CoAuCuBi3 (P-3m1), -2.4% biaxial strain in the (11-20) plane by r²SCAN => lattice constant a 4.292 Å, unit-cell parameter c 15.68 Å, density 12.26 g/cm3, average nearest-neighbor distance ⟨d$_{NN}$⟩ 2.641 Å, shortest bond length from Co to its first coordination sphere 2.481 Å, longest Co–X distance (X = first-shell neighbor) 2.782 Å
Y4IrS3 (Cmmm) by r²SCAN => lattice constant a 8.040 Å, cell parameter along the b axis 11.30 Å, unit-cell parameter c 3.923 Å, density 5.999 g/cm3, average nearest-neighbor distance ⟨d$_{NN}$⟩ 2.779 Å
NiPtFe$_4$ (P6/mmm, #191), +2% biaxial strain in the (0001) plane by GGA-PBEsol => lattice constant a 4.090 Å, unit-cell parameter c 4.892 Å, density 11.18 g/cm3, average nearest-neighbor distance ⟨d$_{NN}$⟩ 2.390 Å, shortest bond length from Pt to its first coordination sphere 2.446 Å, longest Pt–X distance (X = first-shell neighbor) 2.672 Å
C$_7$H$_5$Br$_2$NO$_2$ (P-1, #2) by r2SCAN+D3(BJ) => lattice constant a 4.284 Å, cell parameter along the b axis 8.678 Å, unit-cell parameter c 11.72 Å, density 2.393 g/cm3, average nearest-neighbor distance ⟨d$_{NN}$⟩ 1.238 Å [expt.: a = 4.259, b = 8.674, c = 12.083 Å (single crystal, 293 K, single-crystal X-ray diffraction, on the paper's own axes)]
Sn3Pb3S2Te4 (Pm), +0.5% uniaxial strain along [100] by HSE => lattice constant a 7.706 Å, cell parameter along the b axis 4.411 Å, unit-cell parameter c 11.03 Å, density 6.879 g/cm3, average nearest-neighbor distance ⟨d$_{NN}$⟩ 2.908 Å, shortest bond length from Sn to its first coordination sphere 2.677 Å
Cu$_2$Ni$_9$Fe (P4/mmm, #123), +1.2% uniaxial strain along [001] by r²SCAN => lattice constant a 3.495 Å, unit-cell parameter c 10.60 Å, density 9.120 g/cm3, average nearest-neighbor distance ⟨d$_{NN}$⟩ 2.471 Å, shortest bond length from Fe to its first coordination sphere 2.471 Å, longest Fe–X distance (X = first-shell neighbor) 2.478 Å
FeTi2Ga2 (P4/mbm), +3% biaxial strain in the (001) plane by GGA-PBEsol => lattice constant a 6.544 Å, unit-cell parameter c 3.499 Å, density 6.451 g/cm3, average nearest-neighbor distance ⟨d$_{NN}$⟩ 2.517 Å, shortest bond length from Ga to its first coordination sphere 2.506 Å, longest Ga–X distance (X = first-shell neighbor) 2.662 Å
CuRu$_9$Fe$_2$ (P4/mmm, #123) by r²SCAN (remark: doubtful) => lattice constant a 3.759 Å, unit-cell parameter c 11.28 Å, density 11.31 g/cm3, average nearest-neighbor distance ⟨d$_{NN}$⟩ 2.640 Å